## Co4SbTe3 (No. 194)
r2SCAN meta-GGA results
shear modulus: 47 GPa
Young's modulus: 119 GPa

## SiI4 (silicon tetraiodide) (No. 60)
r2SCAN meta-GGA results
volume: 47.2 Å³/atom
lab value: SiI4 (Pa-3): volume = 42.98 Å³/atom (diffraction)

## Ni3GaAl (No. 12)
derived from r2SCAN and from the RPA on formation and cohesion (on r2SCAN's orbitals) results
disagreement between the RPA's formation energy and the functional's: 0.00 eV per atom

## MnTcO3 (No. 161)
r2SCAN+U results
largest atomic moment: 4.11 μB
magnetisation: 0.00 T
lead of parallel spins over the best other order: -166 meV per magnetic atom

## YTh2MnC3 (No. 123), double counting: fixed, bands: r2scan, kelvin: 600
r2SCAN+DMFT at 600 K with a fixed double counting, paramagnetic results
paramagnet's gap by DMFT: 0.0 eV
paramagnet's largest lasting local moment along one axis by DMFT: 3.44 μB
largest instantaneous local moment along one axis by DMFT: 3.61 μB

## Ag2RhSiSe5 (No. 2)
r2SCAN+rVV10 results
volume: 21.7 Å³/atom

## SrZnGa2S5 (No. 4)
r2SCAN meta-GGA results
density: 3.55 g/cm³
energy above competing phases: 63 meV/atom
cohesive energy: 3.86 eV/atom

## FeSb3O6 (No. 2)
r2SCAN+U+rVV10 results
largest atomic moment: 3.82 μB
magnetisation: 0.00 T
lead of parallel spins over the best other order: -19 meV per magnetic atom

## Ti2CuSn (P4/mmm)
r2SCAN meta-GGA results
volume: 16.7 Å³/atom

## KBa2SrCrTiRu2O12 (R3m)
HSE06 hybrid DFT results
theoretical least direct gap: 1.57 eV

## Ta9B16N25 (No. 143)
r2SCAN meta-GGA results
net moment: 0.03 μB/atom

## orthorhombic cobalt diselenide
r2SCAN meta-GGA results
shear modulus: 52 GPa
Young's modulus: 132 GPa

## NiTh4N4 (P4/nmm), (111) surface, no spin
r2SCAN meta-GGA results
surface energy: 1.27 J/m2

## CdIn2P2Te (No. 44)
r2SCAN+rVV10 results
shear modulus: 25 GPa
Young's modulus: 65 GPa

## CoGe7 (No. 123)
r2SCAN meta-GGA results
energy of formation: 0.30 eV/atom

## ZnPdScF7 (No. 2)
r2SCAN meta-GGA results
largest atomic moment: 1.42 μB
lead of parallel spins over the best other order: -1 meV per magnetic atom

## TiFe2B4 (No. 71)
r2SCAN meta-GGA results
energy of formation: -0.58 eV/atom

## Ca3Ag4Si3 (Cm)
r2SCAN meta-GGA results
theoretical band gap: 0.00 eV

## Rb7Mn2I11 (No. 15)
r2SCAN+U results
remark: the magnetic order is undecided
largest atomic moment: 4.67 μB
magnetisation: 0.00 T
lead of parallel spins over the best other order: 0.0 meV per magnetic atom

## CoHfSnO6 (No. 33)
r2SCAN+U+rVV10 results
largest atomic moment: 0.91 μB
magnetisation: 0.00 T
lead of parallel spins over the best other order: -6 meV per magnetic atom

## Y4Cu2MnFeO10 (No. 6)
r2SCAN+U results
net moment: 0.00 μB/atom

## SmGdCrNiSi4 (No. 59)
r2SCAN+DMFT at 600 K with a fixed double counting, paramagnetic results
remark: 4f levels left out; 4f moments left out
paramagnet's gap by DMFT: 0.0 eV
instantaneous local moment by DMFT: 2.72 μB
lasting local moment by DMFT: 1.94 μB

## CrSeBr (chromium selenide bromide) (No. 59)
r2SCAN+rVV10 results
density: 4.94 g/cm³
energy above competing phases: 9 meV/atom
cohesive energy: 3.59 eV/atom

## ZnAlPO (No. 1), no spin
r2SCAN+rVV10 results
theoretical least direct gap: 0.33 eV

## CrFeGe (No. 164)
r2SCAN meta-GGA results
volume: 12.8 Å³/atom

## Cu2RuO6 (No. 1)
r2SCAN meta-GGA results
volume: 11.6 Å³/atom

## SrRu2SiBi2 (No. 1)
r2SCAN meta-GGA results
density: 8.46 g/cm³
energy above competing phases: 75 meV/atom
cohesive energy: 4.44 eV/atom
states at Fermi level: 0.42 per eV per atom

## Ti7Ge (P222)
r2SCAN meta-GGA results
largest atomic moment: 0.42 μB
magnetisation: 0.00 T
size of the spin polarisation at Fermi level: 0.00 %
lead of parallel spins over the best other order: -8 meV per magnetic atom

## O3-sodium cobalt oxide
derived from G0W0 from HSE06 results
widening of HSE06's gap by G0W0: 0.19 eV

## MnCu2 (No. 164)
r2SCAN meta-GGA results
shear modulus: 56 GPa
Young's modulus: 146 GPa

## TiFeAl (I4mm)
r2SCAN meta-GGA results
density: 5.16 g/cm³
energy above competing phases: 79 meV/atom
cohesive energy: 4.60 eV/atom
states at Fermi level: 0.44 per eV per atom

## Mg3HfO5 (No. 14)
r2SCAN meta-GGA results
theoretical least direct gap: 4.86 eV